Within MACE-MPA-0 (machine-learned potential), SnGeSi in Cm (+1.6% biaxial strain in the (001) plane, other dimensions held) is found to have an energy relative to the unstrained structure of 5.143 meV per atom and a mean in-plane normal stress in the tension-positive convention of 1.890 GPa.

tetragonal RuHfSr2O6 in I4/m (+1% (100) biaxial strain) was studied in DFT-PBE, where its total magnetic moment per atom equals 0.20 μB per atom.

trigonal NbTaC2 in P3m1 was studied in DFT-PBEsol (remark: doubtful: it includes the strain energy of another functional's geometry), where its energy per atom referenced to the P-6m2-ordered phase with 33% unlike pairs equals -0.660 meV per atom.

tetragonal Zr2SrBaO6 in I-42m was studied in DFT-PBEsol, where its volume per atom equals 14.2 Å³/atom.

Within DFT-PBEsol, hexagonal SiO2 in P6522 (uniaxial [0001] strain of +1.5%) is found to have an average transverse strain of -0.511 %.

monoclinic AlGa2ScN4 in Pm was studied in DFT (LDA), where its volume per atom equals 11.5 Å³/atom.

Within DFT-PBE, cubic GaFe4S8 in F-43m (remark: not the ground state) is found to have a volume per atom of 16.8 Å³/atom.

Within optB88-vdW, orthorhombic AlScYN3 in Imm2 is found to have an E_f of -1.70 eV atom⁻¹.

As measured, Fe0.25Co0.25Ni0.25Pt0.25 (alloy, Fm-3m) has a saturation moment per atom of 1.456 μB (50 K, isothermal magnetization curve). FeCoPtNi in Pmmm was studied in revPBE, where its total magnetic moment per atom equals 1.44 μB per atom.

Within DFT-PBE, orthorhombic FeLi3N2 in Ibam (shear strain of +3.6% between the [001] and [100] directions) is found to have a total magnetic moment per atom of 0.16 μB per atom.

Sr2MnCoO6 in P4/mmm (+3.6% shear strain between [100] and [001]) was studied in DFT-PBE, where its electronic DOS in a window of about ±0.2 eV centered on the Fermi energy equals 0.605 states/eV per atom, its near-E_F spin polarization equals 3.04 %, its largest atomic spin magnetic moment equals 2.544 Bohr magnetons, its energy relative to the unstrained structure equals 4.555 meV per atom and its tangential stress equals 3.578 GPa.

Within vdW-DF-cx, Pb4C3Ge in P3m1 is found to have a calculated band gap E_g of 0.00 eV.

Within PBEsol+D3, normal spinel Al2MgO4 (-1.5% (001) biaxial strain) is found to have an energy relative to the unstrained structure of 3.034 meV per atom and a mean in-plane normal stress in the tension-positive convention of -3.498 GPa.

Within DFT-PBE, M-YTaO4 in C2/c (remark: doubtful: it includes the strain energy of another functional's geometry) is found to have a ΔE (vs. P-4m2 phase) of -248.4 meV per atom.

A sheet of PdNb2S4Se2 was studied in DFT-PBEsol, where its electronic DOS in a window of about ±0.2 eV centered on the Fermi energy equals 0.179 states/eV per atom.

Within DFT-PBEsol, monoclinic Al6GaScN8 in C2/m (+0.75% (100) biaxial strain) is found to have a volume per atom of 8.9 Å³/atom.

When ScN (Fm-3m) is measured, the highest zone-centre phonon is 340.7 cm⁻¹ (film, spectroscopic ellipsometry). Within DFT-PBE, rock-salt ScN in Fm-3m (+1.5% shear strain between [001] and [110]) (remark: without LO-TO splitting) is found to have a highest phonon wavenumber at q = 0 (without LO–TO splitting) of 286 1/cm.

Ru2CoNiSi8 in R3m was studied in DFT (r2SCAN), where its electronic DOS in a window of about ±0.4 eV centered on the Fermi energy equals 0.333 states/eV per atom.

monoclinic PdCoFe2B2 in Cm was studied in WC (remark: doubtful: it includes the strain energy of another functional's geometry), where its E_f equals -0.19 eV atom⁻¹.

trigonal Nb3WSe2Te6 in P3m1 was studied in rVV10, where its crystal density equals 7.245 g/cm3, its average nearest-neighbour interatomic distance equals 2.759 Å, its cell parameter a equals 3.630 Å, its unit cell dimension c equals 27.84 Å and its avg. NN distance at the Nb site (6 neighbors) equals 2.798 Å.

hexagonal WSeTe in P63mc (-1.5% (0001) biaxial strain) was studied in PBE+D3(BJ) (remark: without LO-TO splitting), where its highest phonon wavenumber at q = 0 (without LO–TO splitting) equals 283 1/cm.

trigonal GaIn3Se4 in P3m1 (-0.5% (0001) biaxial strain) was studied in PET-MAD-S 1.6+D3(BJ) (machine-learned potential), where its energy relative to the unstrained structure equals 0.402 meV per atom and its mean in-plane normal stress in the tension-positive convention equals -0.462 GPa.

Within SevenNet-0+D3(BJ) (machine-learned potential), tetragonal ScLaBaO4 in I4mm is found to have a lowest ω_opt(Γ) (< 0 if imaginary) of -96.93 1/cm.

orthorhombic H2MnFeO4 in Pmc21 (pressurized to 6 GPa) was studied in DFT (r2SCAN), where its electronic DOS in a window of about ±0.4 eV centered on the Fermi energy equals 0.236 states/eV per atom, its near-E_F spin polarization equals -100 % and its largest atomic spin magnetic moment equals 3.968 Bohr magnetons.